First-principles data

half-Heusler YPdBi by r²SCAN+rVV10 → electron density-of-states effective mass 2.39 m0, smallest principal value of the conduction-band effective mass tensor 0.50 m0, maximum directional electron effective mass 0.50 m0, energy separation to the next conduction band at the CBM 1.90 eV, hole DOS mass 0.58 m0, smallest principal effective mass of holes 0.20 m0
LaAuSi in I41md, #109 by r²SCAN → total magnetic moment per atom 0.00 μB per atom
Ba(N3)2 in C2/m, #12 by HSE → computed bandgap energy 4.74 eV
cubic ScN by PBEsol, Reuss's bound at 300 K → PBEsol-calculated K_Reuss at room temperature 204.8 GPa [expt.: bulk modulus 221 GPa (powder, synchrotron XRD in a diamond anvil cell to 53.9 GPa)]
2H-MoSe2 in P63/mmc, #194 by r²SCAN+rVV10 → computed bandgap energy 1.06 eV [expt.: band gap 1.1 eV (n-type)]
WSiSb in C2/m, #12 by PET-OMAD, quasi-harmonic to first order (on a structure that the potential relaxed and DFT didn't) → MLIP-predicted CLTE at room temperature, averaged over the three axes 7.9 ×10⁻⁶ K⁻¹, mean linear thermal expansion coefficient from 300 to 1000 K predicted by a machine-learning potential 8.3 ×10⁻⁶ K⁻¹, mean Grüneisen constant at room temperature using a machine-learned force field 1.50
CuAlCl4 in P-42c, #112 by r²SCAN → high-frequency dielectric constant ε_∞ 2.92, lowest optical phonon frequency 52 1/cm, highest zone-centre vibrational frequency including the LO shift 510 1/cm, in-phase vibration frequency of Cu and its periodic replicas 108 1/cm
SrCd2In2 in I4/mmm by GGA-PBEsol → lowest zone-center optical phonon frequency 53 1/cm, highest Γ-point phonon frequency without LO–TO splitting 166 1/cm, in-phase vibration frequency of Sr and its periodic replicas 80 1/cm
Sn4As3 in R-3m, #166 by r²SCAN+rVV10 → total magnetic moment per atom 0.00 μB per atom
CuAg3Al9 in I4mm, #107, wavelength: 633, thickness: 10 by r²SCAN+rVV10 → lowest principal plasma energy 4.36 eV
LaPtGe3 in I4mm, #107 by r²SCAN with spin-orbit coupling → average spin splitting at the Fermi level (r2SCAN) 76 meV
AgPbBr3 in R3c, #161 by r²SCAN, of the electrons alone, at long wavelengths → refractive index anisotropy (Δn) 0.025, refractive index n 2.204